1. ZrMnGe2 (P4/nmm), (100) surface, 11.2 Å film: r2SCAN work function Φ 4.30 eV
2. orthorhombic AgCa6Ga5 (Cmmm, #65), (010) surface plane, 15.3 Å thin film: PBEsol work function Φ 3.20 eV
3. tetragonal Heusler MnRh2Sb, (100) surface plane, 8.2 Å thin film: BLYP work function Φ 3.85 eV
4. Ir8Pt (I4/mmm), (101) surface, 13.9 Å film: PBEsol work function Φ 5.37 eV
5. Fe (Fm-3m), (001) surface, 3.4 Å film: r2SCAN work function Φ 4.88 eV [experiment: Fe (Im-3m): work function 4.67 eV ((001) face)]
6. Ni5Pt4, (100)-oriented film, ≈8-Å-thick layer, film plane {110} in the underlying cubic frame, outermost Ni exchanged for Cu: HSE06 (remark: doubtful: the cells may be in different spin or electronic states, so their differences needn't come from the stated change) work function Φ 4.67 eV
7. cubic BiCsNa2 (Fm-3m, #225), (110) surface plane, 8.6 Å thin film: PBEsol work function Φ 2.87 eV
8. rhombohedral AlBa2Pd6Sb (R-3m, #166), (11-20) surface plane, 6.8 Å thin film: PBEsol (remark: doubtful: the cells may differ in a second way, such as a distortion that only some of them made, so their differences needn't come from the stated change) work function Φ 3.94 eV
9. tetragonal Pd2Ti (I4/mmm, #139), (001) surface plane, 17.2 Å thin film: HISS work function Φ 4.62 eV
10. tetragonal CuHfPd (P4/mmm, #123), (110) surface plane, 9.5 Å thin film: OFR2 work function Φ 4.27 eV
11. rhombohedral La2ScY (R3m, #160), (11-20) surface plane, 5.3 Å thin film: r²SCAN+SOC work function Φ 2.86 eV
12. Zr5Fe4Rh (P4/mmm), (110) surface, 6.7 Å film: HSE06 (remark: doubtful) work function Φ 4.05 eV
13. tetragonal Ga2InLaPt (P4/nmm, #129), (100) surface plane, 4.4 Å thin film: r²SCAN+D3(BJ) work function Φ 3.77 eV
14. tetragonal Al2Rh3W (P4/mmm, #123), (110) surface plane, 12.1 Å thin film: HSE06 work function Φ 4.69 eV
15. Y2IrSi2 (P4/mbm), (100) surface, 6.4 Å film: optB88-vdW work function Φ 3.20 eV
16. hexagonal Al3AuLa3Si2 (P-62m, #189), (10-10) surface plane, 12.5 Å thin film: r2SCAN work function Φ 2.40 eV
17. Ca2MgRh3, (10-10) film, about 10 Å thick (on the ordered crystal's own axes), with La for the outermost Ca: HISS work function Φ 2.73 eV
18. Se10Ta4W, Sb on the Ta site (Sb_Ta) (site 4 of 4) in a sheet, 1 out of 8: PBEsol work function Φ 5.34 eV
19. Au3Bi2Sb, (100)-oriented film, thickness ≈ 14 Å, indexed as {11-20} in the underlying hexagonal cell, Pb substituted for the outermost Bi: PBEsol work function Φ 4.08 eV
20. tetragonal AlMgPt2 (I4/mmm, #139), (100) surface plane, 10.2 Å thin film: HSE03+SOC work function Φ 4.47 eV
21. tetragonal FeGa3Sc4 (P4/mmm, #123), (110) surface plane, 4.5 Å thin film: r2SCAN work function Φ 3.43 eV
22. monoclinic C2OTi3 (C2/m, #12), (010) surface plane, 9.1 Å thin film: HSE06 work function Φ 3.06 eV
23. orthorhombic B2FeMn (Amm2, #38), (010) surface plane, 5.8 Å thin film: HISS (remark: doubtful) work function Φ 4.05 eV
24. SrCaSi4 (P-3m1), (11-20) surface, 7.8 Å film: BEEF-vdW work function Φ 3.70 eV
25. orthorhombic Ca3Pd (Pnma, #62), (100) surface plane, 7.7 Å thin film: r2SCAN work function Φ 2.61 eV
26. orthorhombic Au3Sn3Sr (Pmmn, #59), (001) surface plane, 9.5 Å thin film: r2SCAN work function Φ 4.38 eV
27. CsCl-type NpAs (Pm-3m), (110) surface, 9.7 Å film: PBEsol+SOC work function Φ 3.83 eV
28. cubic Pd2ScY (Fm-3m, #225), (110) surface plane, 4.8 Å thin film: HSE06 work function Φ 3.00 eV
29. MgY2Ga2 (P4/mbm), (100) surface, 3.7 Å film: LDA work function Φ 3.33 eV
30. ZrNbSb (Pnma), (100) surface, 3.7 Å film: optB88-vdW work function Φ 3.82 eV
31. rhombohedral HgO2Zn (R-3m, #166), (10-10) surface plane, 4.6 Å thin film: PBEsol work function Φ 4.84 eV
32. rhombohedral Ag3Pt2 (R-3m, #166), (10-11) surface plane, 9.6 Å thin film: r2SCAN (remark: doubtful) work function Φ 4.74 eV